Simulation summary

When alpha-Gd is calculated with MACE-MPA-0 (machine-learned potential), the volume per atom is 33.0 Å³/atom. Experiment gives it a volume of 33.05 Å³/atom (106 K, diffraction).

We ran PET-OMat-S (machine-learned potential) on NiPdRu2SiGe3 (P1) (ordered P1 structure with 17% unlike-atom pairs) and found that its volume per atom is 14.7 Å³/atom.

When indium gallium selenide (In5GaSe6) (Cm) (under biaxial strain of +1% in the (001) plane) is calculated with PET-OMAD-S+D3(BJ) (machine-learned potential), the volume per atom is 26.9 Å³/atom.

When CoSc2CGe (C2/m) is calculated with SevenNet-l3i5 (machine-learned potential) (remark: doubtful: it relaxed to a cell whose proportions differ from the given one's by over 8%), the volume per atom is 14.3 Å³/atom.

When CdS (R3m) (at 3 GPa) is calculated with PBEsol, the volume per atom is 23.6 Å³/atom. Measurements on CdS (F-43m) at ambient pressure find a volume of 24.81 Å³/atom (diffraction).

When V4CuNi3 intermetallic (Fmm2) (under biaxial strain of -1.5% in the (001) plane) is calculated with PBEsol, the volume per atom is 11.4 Å³/atom.

When Ba3Au4In2 intermetallic (C2/m) (-2.4% uniaxial deformation along [010]) is calculated with PET-OMAD-S (machine-learned potential), the volume per atom is 28.1 Å³/atom.

We ran r²SCAN+D3(BJ) on Mg2Ga2O2Se3 (P-3m1) and found that its volume per atom is 18.3 Å³/atom.

When CO2 (P42/mnm) is calculated with LDA, the volume per atom is 12.0 Å³/atom. In the lab, CO2 (Pa-3) shows a volume of 14.82 Å³/atom (150 K, diffraction).

We ran PET-MAD-S 1.6 (machine-learned potential) on CuNCO (Cm) and found that its volume per atom is 13.3 Å³/atom.

We ran HSE06 on AgCs2SiBr5Cl (I4mm) (remark: doubtful: this method may have relaxed the cell to another structure than the given one) and found that its volume per atom is 32.3 Å³/atom.

We ran PET-MAD-S 1.6 (machine-learned potential) on Ga2B3N5 (Cm) (-1.5% biaxial strain in the (010) plane) and found that its volume per atom is 7.6 Å³/atom.

We ran MACE-MPA-0+D3(BJ) (machine-learned potential) on RuSrTeO6 (P312) (under biaxial strain of -0.75% in the (0001) plane) and found that its volume per atom is 14.3 Å³/atom.

We ran HISS on niobium carbide (NbC) (F-43m) and found that its volume per atom is 13.8 Å³/atom. As measured, NbC (Fm-3m) has a volume of 11.16 Å³/atom (diffraction).

When Cd3SnSi2O8 (C2/m) is calculated with PBEsol, the volume per atom is 13.7 Å³/atom.

When barium bismuth selenide (Ba6Bi3Se2) (I4/mmm) is calculated with r²SCAN+rVV10, the volume per atom is 45.8 Å³/atom.

When CuSn4 intermetallic (P3121) is calculated with HSE06, the volume per atom is 24.4 Å³/atom.

We ran r²SCAN+D3(BJ) on zirconium selenide (ZrSe3) (Cmcm) and found that its volume per atom is 24.3 Å³/atom. In experiments on ZrSe3 (P21/m), the volume is 23.89 Å³/atom (diffraction).

When Hf2TaSSe5 (Cm) is calculated with r²SCAN+D3(BJ), the volume per atom is 23.5 Å³/atom.

We ran LAK on delta-HfN and found that its volume per atom is 11.7 Å³/atom. In the lab, it shows a volume of 11.53 Å³/atom (diffraction).

When Ca2SO (Pmma) is calculated with PBEsol, the volume per atom is 17.8 Å³/atom.

When WPt4Cu3 intermetallic (I4/mmm) is calculated with EAM (force field), the volume per atom is 13.8 Å³/atom.

When tin gallium sulfide (Sn4GaS8) (F-43m) is calculated with HSE06, the volume per atom is 23.6 Å³/atom.

When Zr5In2Sn intermetallic (I4/mmm) is calculated with r2SCAN, the volume per atom is 22.2 Å³/atom.

When CoCuAl intermetallic (P3m1) is calculated with HSE06 (remark: doubtful), the volume per atom is 13.2 Å³/atom.

We ran r2SCAN on CoAsS (Pmn21) (started as Pmn21) and found that its volume per atom is 14.7 Å³/atom. When CoAsS (Pca21) is measured, the volume is 14.51 Å³/atom (diffraction).

When Ru2AgCu5 (P3m1) (+1.5% uniaxial strain along [0001]) is calculated with LAK, the volume per atom is 13.9 Å³/atom.

We ran PBEsol on Rh3Pt4 intermetallic (Immm) (+2.4% uniaxial deformation along [001]) and found that its volume per atom is 14.5 Å³/atom.

When ReIr3 (P63/mmc) is calculated with MS1, the volume per atom is 13.9 Å³/atom.

When Ag2SiTe3 (Imm2) is calculated with MS-B86bl, the volume per atom is 30.3 Å³/atom.

We ran r2SCAN on HfZr6In intermetallic (Cmmm) (atomic ordering with Cmmm symmetry) and found that its volume per atom is 22.9 Å³/atom.

We ran PET-OMat-S (machine-learned potential) on TaMnCu6 intermetallic (P4/mmm) and found that its volume per atom is 13.1 Å³/atom.